{"compound": "GeBi3SbTe7", "space_group": "P3m1", "method": "rev-vdW-DF2", "calculated smallest direct gap [eV]": 0.321}
{"compound": "Ag", "space_group": "Fm-3m", "method": "GGA-PBEsol", "bulk modulus [GPa]": 120, "experimental value": "bulk modulus = 100 GPa (approximate value)"}
{"compound": "Ge₄PbSi₃", "space_group": "P3m1", "system": "biaxially strained by -4.5% in the (0001) plane, cell otherwise fixed", "method": "MACE-MPA-0 (machine-learned potential)", "energy relative to the unstrained cell [meV/atom]": 49.46, "mean in-plane stress, positive in tension [GPa]": -8.194}
{"compound": "FeO₆RuSb₂", "space_group": "C2/m", "system": "20 GPa", "method": "GGA-PBEsol", "remark": "doubtful", "magnetic moment [μB per atom]": 0.2}
{"compound": "N₂TiW", "space_group": "P6̄m2", "system": "7.5 GPa", "method": "GGA-PBEsol", "calculated band gap [eV]": 0.0}
{"compound": "Bi₄Co₃Lu₃", "space_group": "I4̄3d", "method": "GGA-PBE", "magnetic moment [μB per atom]": 0.2}
{"compound": "Al₅CaHfSb₅", "space_group": "Cm", "method": "GGA-PBE", "calculated band gap [eV]": 0.0}
{"compound": "HfO₈TiZr₂", "space_group": "Pm", "system": "-1.5% biaxial strain parallel to (010)", "method": "GGA-PBE", "volume [Å³ per atom]": 11}
{"compound": "trigonal Te", "space_group": "P3₂21", "system": "uniaxial strain ∥ [11̄00]: -4.5%", "method": "PET-OMat-S+D3(BJ) (machine-learned potential)", "remark": "without LO-TO splitting", "highest zone-center phonon [cm⁻¹]": 135, "experimental value": "unstrained Te (trigonal, P3121): highest zone-centre phonon = 140 cm⁻¹ (300 K, Raman scattering)"}
{"compound": "IrSi", "space_group": "P2₁3", "system": "using the CoSi cell parameters", "method": "GGA-PBEsol", "density of states within about 0.2 eV of the Fermi level [states/eV per atom]": 0.062}
{"compound": "Ge₂In₂O₇", "space_group": "Fd3̄m", "system": "+3.6% biaxial strain parallel to (001)", "method": "r²SCAN", "volume [Å³ per atom]": 11, "experimental value": "unstrained Ge2In2O7 (C2/m): volume = 12.54 Å³/atom (diffraction)"}
{"compound": "MgPbGe2N4", "space_group": "Cm", "system": "at 8 GPa", "method": "GGA-PBE", "lattice constant a [Å]": 8.934, "lattice constant b [Å]": 5.548, "lattice constant c [Å]": 5.156, "density [g/cm³]": 6.760, "mean distance to the nearest neighbour [Å]": 1.913, "shortest distance from N to its first shell of neighbours [Å]": 1.813}
{"compound": "α-Bi₂Se₃", "method": "GGA-PBE", "calculated band gap [eV]": 0.2, "experimental value": "band gap = 0.28 eV (tetradymite type)"}
{"compound": "BLiO₂", "space_group": "P2₁/c", "method": "BLYP", "calculated smallest direct gap [eV]": 5.814, "experimental value": "optical gap = 7.56 eV (vacuum-UV transmission cutoff)"}
{"compound": "Cd₃Hg₃SeTe₅", "space_group": "Cm", "system": "+2% [100] uniaxial strain, lateral dimensions fixed", "method": "GGA-PBEsol", "energy relative to the unstrained cell [meV/atom]": 2.437, "uniaxial stress, positive in tension [GPa]": 1.264}
{"compound": "NbMoCN", "space_group": "P3m1", "system": "P3m1 order with 62% unlike pairs", "method": "SevenNet-l3i5 (machine-learned potential)", "volume [Å³ per atom]": 11}